DFT results

At the CAM-B3LYP level, TiP2O6F2 (P-3) (at 0.5 GPa) shows a calculated smallest valence-to-conduction band gap at the same k-point of 7.830 eV.

In experiments on Sn3SSe5 (alloy, P-3m1), the optical gap is 1.41 eV (300 K, piezoreflectance). At the HSE06+D3(BJ) level, monoclinic Sn₃SSe₅ (Cm) shows a calculated energy band gap of 1.34 eV.

According to WC, Ti8Fe6IrRh (I4/mmm) has a mean density of states in a window of roughly ±0.4 eV centred on E_F of 0.760 states/eV per atom, a spin polarization near the Fermi level of 26.07 % and a highest spin magnetic moment among all atomic sites of 0.522 μB.

At the LDA level, trigonal CuSc₂GeO₅ (P3m1) (remark: doubtful: it includes the strain energy of another functional's geometry) shows a ΔE_f of -2.38 eV per atom.

At the PBEsol level, cubic platinum(II) bromide (Pa3̄) shows a mean density of states in a window of roughly ±0.4 eV centred on E_F of 0.489 states/eV per atom.

According to HSE06, YCu2As2 (P-3m1) has a calculated energy band gap of 0.00 eV.

At the PBEsol level, Co4PtNi (P-6m2) shows a mean density of states in a window of roughly ±0.2 eV centred on E_F of 0.797 states/eV per atom, a spin polarization near the Fermi level of -59.22 %, a highest spin magnetic moment among all atomic sites of 1.734 μB and a m_L (most magnetic element) of 0.076 μB.

According to GW (G0W0@r2SCAN), LiSe (Cmce) has a calculated energy band gap of 2.70 eV.

At the LDA level, CdSn2ZnO4 (Cmmm) shows a mean density of states in a window of roughly ±0.2 eV centred on E_F of 0.107 states/eV per atom.

According to HSE06, Na5CuO2Te (P4/mmm) has a calculated energy band gap of 2.70 eV.

According to revTPSS, cubic SnAu₄La (F4̄3m) has a mean density of states in a window of roughly ±0.2 eV centred on E_F of 0.378 states/eV per atom.

When unstrained Au3Cu (Pm-3m) is measured, the volume is 17.07 Å³/atom (diffraction). According to PET-MAD-S 1.6 (machine-learned potential), Au3Cu (Pm-3m) (-1% biaxial strain in the (111) plane) has a volume of 16.1 Å³/atom.

At the r2SCAN level, monoclinic ZnHgMg₂S₄ (Cm) (-1.5% equibiaxial strain in (010)) shows an optical transition energy (median) of 6.668 eV, a strain energy of 3.441 meV per atom and an avg. in-plane stress (+ = tension) of -1.564 GPa.

At the PBEsol level, orthorhombic AlGa₃NP₃ (Amm2) shows a frequency of the lowest Γ-point optical mode (negative values denote imaginary frequencies) of 76.43 cm^-1.

At the PBEsol level, monoclinic Sr₅BaO₆ (C2/m) shows a ΔE_f of -2.79 eV per atom.

According to r2SCAN, Mo4Ru3Al (Pmmm) has a crystallographic density D_x of 9.952 g/cm^3, an average nearest-neighbor distance of 2.646 Å, a cell length a of 2.823 Å, a unit-cell parameter b of 4.610 Å, a c lattice constant of 9.153 Å and a d_avg (Mo site to first-shell neighbours) of 2.841 Å.